Task: estimate the DFT-r2SCAN result for tantala (Ta2O5) (Cmmm) (+2.4% (010) biaxial strain).
Answer: volume per atom 14.3 Å^3/atom
When unstrained Ta2O5 (Pmmm) is measured, the volume is 12.73 Å³/atom (diffraction).

Q: What does PET-OMat-S (machine-learned potential) give for Au3InAl2 (P4/mmm) (remark: doubtful: it relaxed to a cell whose proportions differ from the given one's by over 8%)?
A: The volume per atom is 18.4 Å^3/atom.

Task: estimate the PET-OMat-S (machine-learned potential) result for TlLiSSe (Cc).
Answer: volume per atom 26.2 Å^3/atom

Q: What does DFT-PBEsol give for TiCu2Pd (P4/mmm)?
A: The volume per atom is 13.4 Å^3/atom.

Q: What does PET-OMat-S (machine-learned potential) give for Cd2Ge2AsP3 (C2) (under uniaxial strain of -1% in the [100] direction)?
A: The volume per atom is 23.8 Å^3/atom.

Q: What does SevenNet-l3i5 (machine-learned potential) give for Sn2ZnCdSb4 (I-4)?
A: The volume per atom is 34.5 Å^3/atom.

Task: estimate the DFT-PBEsol result for In3Mg (Pm-3m).
Answer: volume per atom 23.9 Å^3/atom

Task: estimate the SevenNet-0 (machine-learned potential) result for Zn3Cd2Se4Te (R3m).
Answer: volume per atom 27.1 Å^3/atom

Q: What does DFT (LDA) give for SnHgPb2Se4 (P2/m)?
A: The volume per atom is 25.4 Å^3/atom.

Q: What does SevenNet-0 (machine-learned potential) give for TaRh2B4 (Immm) (+0.75% uniaxial strain along [001]) (remark: doubtful: it relaxed to a cell whose proportions differ from the given one's by over 8%)?
A: The volume per atom is 9.8 Å^3/atom.

Q: What does WC give for Al3NAs2 (I-4m2) (at 16 GPa)?
A: The volume per atom is 15.5 Å^3/atom.

Task: estimate the HISS result for Li2K2SeTe (P4mm) (under uniaxial strain of -2.4% in the [110] direction).
Answer: volume per atom 26.8 Å^3/atom

Q: What does DFT-r2SCAN give for Mo4Ta2C3N3 (P3m1)?
A: The volume per atom is 10.3 Å^3/atom.

Q: What does r2SCAN+D3(BJ)-ATM give for CaIn2S4 (Cccm)?
A: The volume per atom is 24.0 Å^3/atom.
Experimentally, CaIn2S4 (Fd-3m) has a volume of 22.33 Å³/atom (diffraction).

Task: estimate the DFT (LDA) result for Ga4AsPSb2 (I-4) (under uniaxial strain of +1.5% in the [100] direction).
Answer: volume per atom 24.2 Å^3/atom

Task: estimate the DFT-r2SCAN result for Li4TeS3 (P1).
Answer: volume per atom 20.4 Å^3/atom

Task: estimate the DFT (LDA) result for Zn2Ba2PSbF2 (P4mm).
Answer: volume per atom 20.8 Å^3/atom

Task: estimate the PET-OMat-S (machine-learned potential) result for rubidium iodate (RbIO3) (Pmn21).
Answer: volume per atom 19.8 Å^3/atom
Measurements on RbIO3 (Pm-3m) find a volume of 18.47 Å³/atom (diffraction).

Task: estimate the DFT-PBEsol result for niobium iron antimonide half-Heusler.
Answer: volume per atom 17.0 Å^3/atom

Task: estimate the DFT (LDA) result for Ga2B2P3Sb (R3m).
Answer: volume per atom 17.0 Å^3/atom

Q: What does HSEsol give for Ir6Hf3MnMg2 (Immm)?
A: The volume per atom is 15.6 Å^3/atom.

Task: estimate the PET-OMat-S (machine-learned potential) result for Pd5ZnSe (P4/mmm).
Answer: volume per atom 16.0 Å^3/atom

Task: estimate the AM05 result for D022 VPt3 (I4/mmm).
Answer: volume per atom 14.3 Å^3/atom
As measured, VPt3 (I4/mmm) has a volume of 14.36 Å³/atom (diffraction).

Q: What does DFT-HSE06 give for Ta2MoCo (P4/mmm)?
A: The volume per atom is 15.3 Å^3/atom.